Calculated properties

At the HSEsol level, Al2 C35 O1 Si34 (No. 38) shows a ΔEf of -0.35 eV atom⁻¹.

According to r2SCAN+rVV10, Mg9 Si2 Te12 (No. 162) has a magnetic moment per atom of 0.00 μB per atom.

According to DFT-r2SCAN, Ir2 Sb1 Sn1 Ta1 Zr1 (No. 115) has a V/N of 20.5 Å3/atom.

At the DFT-HSE06 level, the lead lutetium yttrium oxide Pb2Lu11Y11O36 (No. 6) shows a computed energy gap of 2.03 eV.

At the an optimally tuned hybrid (PBE-based) level, the magnesium zinc indium sulfide Mg3ZnIn8S16 (No. 115) shows a tuned amount of Fock exchange in the short range of 24.0 % and a WF spread Ω for the orbital used to tune the hybrid of 2.58 Å².

At the DFT-PBEsol level, the (302) surface of Ta3W8N18 (Amm2) shows a surface energy σ of 2.59 J/m^2.

According to DFT-r2SCAN, Li2Mo3Se4 (P1) has a V/N of 18.8 Å3/atom.

At the DFT-r2SCAN level, BaC3F (P-3m1) shows a B0 of 118 GPa.

According to DFT-r2SCAN, the intermetallic Sc5Pt2In4 (201) surface (No. 55) has an E_vac − EF of 3.55 eV.

At the r2SCAN+rVV10 level, coesite (SiO2) shows a shear modulus of 62 GPa and a Young's modulus of 156 GPa. Measurements on it find a shear modulus of 61.6 GPa (coesite, single crystal, 298 K) and a Young's modulus of 157.06 GPa (coesite, 298 K, isotropic aggregate average from single-crystal elastic constants).

According to DFT-r2SCAN, Sc2WAl3 (P4/mmm) has an average vacancy-set energy of 0.87 eV.

At the DFT-r2SCAN level, the (110) surface of cobalt antimonide CoSb2 (No. 18) (non-spin-polarized) shows an E_vac − EF of 4.43 eV.

At the r2SCAN+rVV10 level, Sb1 Sc3 Se6 (No. 12) shows a mass per unit volume of 4.77 g/cm3, an energy relative to competing phases of 51 meV/atom and an E_coh per atom of 4.67 eV atom⁻¹.

At the DFT-r2SCAN level, the (001) surface of lithium magnesium zirconium nitride LiMg3Zr4N8 (No. 115) (slab: large) shows a F adsorption energy (r2SCAN) of -0.26 eV.

At the DFT-r2SCAN level, intermetallic ZrMnNi4 (No. 216) shows a root mean square Fermi velocity of 3.00 10⁵ m/s, an ωp (E ∥ a) of 3.25 eV, a b-axis plasma energy ħω_p of 3.25 eV and an ωp (E ∥ c) of 3.25 eV.

According to DFT-r2SCAN, the lithium plutonium germanide Li2PuGe2 (No. 139) has a V/N of 19.2 Å3/atom.

According to DFT-r2SCAN, the (11-20) surface of manganese cobalt silicide MnCo2Si2 (No. 164) has a surface energy σ of 1.80 J/m^2.

According to DFT-r2SCAN, the lanthanum silver aluminum oxide LaAg13Al12O26 (No. 148) has a magnetic moment per atom of 0.00 μB per atom.

At the an estimate of Ce³⁺'s light (PBEsol ΔSCF and a learned potential's force constants, scaled to measurement) level, Na1 O12 S3 Y1 Zn1 (No. 161) shows an estimated Ce³⁺ 5d–4f photoluminescence (PL) energy of 3.59 eV.

According to r2SCAN+rVV10, C3 Ge1 Si2 (No. 36) has a shear modulus of 188 GPa and a Young's modulus of 438 GPa.

At the DFT-r2SCAN level, the (110) surface of lithium rhodium zinc germanide LiRhZnGe (No. 216) (remark: on (110), next to Rh and Zn) shows a r2SCAN final-state (FS) energy of H2 split into neighbouring adsorbates of -0.34 eV.

According to DFT-r2SCAN, the nickel iridium boride Ni3Ir3B5 (No. 63) has a mass per unit volume of 12.72 g/cm3, an energy relative to competing phases of 113 meV/atom, an E_coh per atom of 6.18 eV atom⁻¹ and a density of states at the Fermi level of 0.36 per eV per atom.

At the r2SCAN+rVV10 level, RbReO4 (Pnma) shows a ΔEf of -2.03 eV atom⁻¹. In experiments on RbReO4 (I41/a), the formation enthalpy is -256.9 kcal/mol (298 K).

At the r2SCAN+U level, VO2(M1) shows a computed energy gap of 0.54 eV. Measurements on it find a band gap of 0.7 eV (monoclinic, low-temperature semiconducting phase).

According to r2SCAN+U, B2 Fe1 Ir1 O6 (No. 148) has a ΔEf of -1.94 eV atom⁻¹.

According to r2SCAN+U, the beryllium cobalt aluminum oxide BeCo2Al6O12 (No. 164) has a V/N of 9.1 Å3/atom.

At the DFT-r2SCAN level, the C8 Cs1 P4 Se8 Ta8 Ti8 (0001) surface (No. 187) (slab: large) shows an O adsorption energy (r2SCAN) of 2.34 eV.

According to vdW-DF-cx, the cesium calcium neodymium telluride CsCaNdTe3 (No. 59) has a mass per unit volume of 5.18 g/cm3 and an energy relative to competing phases of 28 meV/atom.

According to DFT-r2SCAN, the cobalt telluride CoTe (No. 160) has a ΔEf of 0.03 eV atom⁻¹. Experimentally, CoTe (P63/mmc) has a formation enthalpy of -38 kJ/mol (298 K).

According to r2SCAN+rVV10, Na6 S4 Se8 Si3 Zn3 (No. 121) has a ΔEf of -0.98 eV atom⁻¹.

According to DFT-r2SCAN, the (0001) surface of Ti6WO3 (P63/mmc) has an E_vac − EF of 4.52 eV.

According to r2SCAN+rVV10, the (0001) surface of rubidium lanthanum sulfide Rb2La2S3 (No. 166) has an E_vac − EF of 2.80 eV.